DFT results

| formula | symmetry | case | method | remark | result | observed |
|---|---|---|---|---|---|---|
| B2 CoSi | - | - | GGA-PBE | doubtful | E_form -0.41 eV per atom | CoSi (P213): formation enthalpy = -0.5224 eV/atom (298 K) |
| fluorite-type SrF2 | - | +2% biaxial strain in the (110) plane, other dimensions held | GGA-PBEsol | without LO-TO splitting | highest Γ-point phonon frequency 272 cm^-1 | unstrained SrF2 (fluorite, Fm-3m): highest zone-centre phonon = 383 cm⁻¹ (300 K) |
| InTaO4 | #115 | - | SevenNet-0 (machine-learned potential) | - | V/N 11.5 Å3/atom | InTaO4 (P2/c): volume = 11.98 Å³/atom (diffraction) |
| ordered CaZr0.5Ti0.5O3 | #87 | - | rigid-ion Morse (force field) | without LO-TO splitting | highest Γ-point phonon frequency 934 cm^-1 | - |
| Cs2AgYF6 | #225 | - | r²SCAN | - | V/N 19.6 Å3/atom | - |
| Mo3SnS8 | #25 | - | r2SCAN+rVV10 | doubtful: the average over energy may be far from the value at the Fermi level itself, and can even change the other way | density of states within about 0.4 eV of the Fermi energy 0.197 states/eV per atom | - |
| YSc2Al2N5 | #166 | R3m order with 40% unlike pairs | PET-OMAD-S (machine-learned potential) | - | relative energy vs. the R3m ordering with 20% heteroatomic pairs -8.291 meV per atom | - |
| Fe3Co3Pd2Ni4 | #8 | - | SevenNet-l3i5 (machine-learned potential) | - | V/N 11.6 Å3/atom | - |
| Cu3In | #221 | on the lattice of Cu3Ge | PET-MAD-S 1.6 (machine-learned potential) | - | G_VRH 73.02 GPa; VRH Young's modulus 194.0 GPa; single-crystal elastic constant C11 241.0 GPa; single-crystal elastic constant C12 162.1 GPa; single-crystal elastic constant C44 110.1 GPa; Poisson's ratio (Voigt–Reuss–Hill average) 0.328 | - |
| α-CuAlCl4 | - | +4.5% shear strain between [001] and [110] | GGA-PBEsol | - | lowest zone-center optical phonon frequency (negative if imaginary) 53.22 cm^-1; one-third of the trace of the high-frequency dielectric tensor 3.172; directionally averaged long-wavelength refractive index 1.781 | - |
| ordered Cd0.5Zn0.5S | #115 | on the lattice of CdZnSe2 | CHGNet 0.3.0 (machine-learned potential) | - | lowest zone-center optical phonon frequency (negative if imaginary) 56.42 cm^-1 | - |
| AlNbO4 | #4 | - | GGA-PBEsol | doubtful | reciprocal of the direction-averaged inverse hole effective mass 2.480 mₑ | - |